First-principles data

Within WC, hexagonal CuInBi in P63mc, #186 is found to have a density of states within about 0.2 eV of the Fermi level of 0.469 states/eV per atom. Within rev-vdW-DF2, monoclinic AuAsS2 in Cm, #8 is found to have a volume of 22.7 Å³ per atom. orthorhombic CGe3Si in Imm2, #44 was studied in r²SCAN+rVV10, where its density of states within about 0.2 eV of the Fermi level equals 0.046 states/eV per atom. Within PBEsol+D3(BJ)+SOC, tetragonal LaZn3Al in I4mm, #107 is found to have a density of states within about 0.2 eV of the Fermi level of 0.449 states/eV per atom. Within MACE-MPA-0 (machine-learned potential), PbGe7 in P-4m2 (remark: without LO-TO splitting) is found to have a top optical phonon of 256 cm⁻¹. cubic PbZn3Se4 in P-43m, #215 was studied in r²SCAN+rVV10+SOC, where its calculated band gap equals 0.39 eV. Within PBEsol, rhombohedral Yb6NbO12 in R-3, #148 (at the lattice parameters of Y6NbO12) (remark: without LO-TO splitting) is found to have a top optical phonon of 699 cm⁻¹. Within r²SCAN, rhombohedral In7P2As3Sb2 in R3m, #160 (remark: without LO-TO splitting) is found to have a top optical phonon of 315 cm⁻¹. Within PET-OMat-S (machine-learned potential), monoclinic YLuCu2Te4 in P2/m, #10 is found to have a volume of 28.0 Å³ per atom. Within PET-OMAD-S (machine-learned potential), orthorhombic Y2CuAgSn in Amm2, #38 is found to have a bulk modulus of 76 GPa. NbCo2B2 in I4/mmm was studied in WC, where its density of states within about 0.2 eV of the Fermi level equals 0.655 states/eV per atom. monoclinic ZnY2F8 in C2/m, #12 was studied in SevenNet-0 (machine-learned potential) (remark: without LO-TO splitting), where its top optical phonon equals 545 cm⁻¹. Within LDA, rhombohedral trinickel carbide is found to have a volume of 9.3 Å³ per atom. Within PBEsol, monoclinic BaSrSc2Te6 in Cm, #8 (remark: doubtful) is found to have a mean electronic relative permittivity of 10.27 and a long-wavelength refractive index (mean over directions) of 3.205. trigonal B6PAs3Sb2 in P3m1, #156 was studied in PBEsol, where its mean electron mass equals 0.35 electron masses. Within PBEsol, trigonal barium silicide in P-3m1, #164 is found to have a density of states within about 0.2 eV of the Fermi level of 0.380 states/eV per atom and a mean Fermi velocity of 5.870 10⁵ m/s. Within r²SCAN+rVV10, monoclinic arsenic(III) selenide in P21/c, #14 ([001] axis strained uniaxially by -1%) is found to have a volume of 26.1 Å³ per atom. Measurements on unstrained As2Se3 (P21/c) find a volume of 25.62 Å³/atom (diffraction). rhombohedral LiGeNO in R3m, #160 was studied in PBEsol, where its bulk modulus equals 105 GPa. MnCoZn4 in P4/mmm (-2% uniaxial strain along [100]) was studied in PBEsol (remark: without LO-TO splitting), where its top optical phonon equals 264 cm⁻¹. Within optPBE-vdW, cubic manganese aluminum in Pm-3m, #221 (biaxially strained by -1.6% in the (110) plane) (remark: without LO-TO splitting) is found to have a top optical phonon of 359 cm⁻¹. Within SevenNet-l3i5+D3(BJ) (machine-learned potential), tetragonal K2FeGeTe4 in I-42m, #121 is found to have a shear modulus (Hill average) of 9.85 GPa, a Young's modulus (Hill average) of 25.51 GPa, an elastic constant C11 of 31.27 GPa, an elastic constant C12 of 17.35 GPa, an elastic constant C13 of 12.49 GPa and an elastic constant C33 of 40.08 GPa. Within PBEsol, tetragonal Ti5S4 in I4/m, #87 is found to have an elastic constant C33 of 206.1 GPa, an elastic constant C44 of 75.10 GPa, a Poisson's ratio (Hill average) of 0.276, a longitudinal speed of sound in a polycrystal of 6.472 km/s, a transverse speed of sound in a polycrystal of 3.602 km/s and an elastic Debye temperature of 475.0 K. Within PBEsol, Y6InGa2P3 in C2/m is found to have a mean distance from In to its 6 nearest neighbours of 3.107 Å and a mean distance from Ga to its 6 nearest neighbours of 3.060 Å. monoclinic Zr2WS6 in C2/m, #12 was studied in r²SCAN+rVV10, where its energy of formation equals -1.39 eV per atom. hexagonal Hf4ZnGeC2 in P-6m2, #187 was studied in PET-OMAD-S (machine-learned potential), where its lowest optical phonon at the zone centre (negative if imaginary) equals 47.67 cm⁻¹. Within MACE-MPA-0 (machine-learned potential), trigonal SrIrRhO6 in P312, #149 is found to have a lowest optical phonon at the zone centre (negative if imaginary) of 93.54 cm⁻¹. monoclinic La3CuO6 in P2/m, #10 was studied in r²SCAN+D3(BJ) (remark: doubtful: it includes the strain energy of another functional's geometry), where its energy of formation equals -3.01 eV per atom. Within MACE-MPA-0 (machine-learned potential), hexagonal Sc3RuAl3Sn2 in P-62m, #189 is found to have a shear modulus (Hill average) of 45.76 GPa, a Young's modulus (Hill average) of 114.5 GPa, an elastic constant C11 of 124.5 GPa, an elastic constant C12 of 51.23 GPa, an elastic constant C13 of 51.19 GPa and an elastic constant C33 of 136.1 GPa. Within PBEsol+DMFT, orthorhombic MgMnPt2 in Pmmm, #47 is found to have a largest lasting moment of a d shell in the paramagnet of 3.953 μB and a largest instantaneous moment of a d shell of 4.045 μB. hexagonal Zr3Cu4Si2 in P-62m, #189 (at the lattice parameters of Zr3Cu4Ge2) was studied in r²SCAN+D3(BJ), where its density of states within about 0.2 eV of the Fermi level equals 0.359 states/eV per atom. tetragonal Co5Li in P4/mmm, #123 was studied in PET-OMat-S (machine-learned potential) (remark: without LO-TO splitting), where its top optical phonon equals 388 cm⁻¹. orthorhombic Hf3Ti3MoW2Cu3 in Imm2, #44 was studied in PET-MAD-S 1.6 (machine-learned potential), where its volume equals 16.2 Å³ per atom.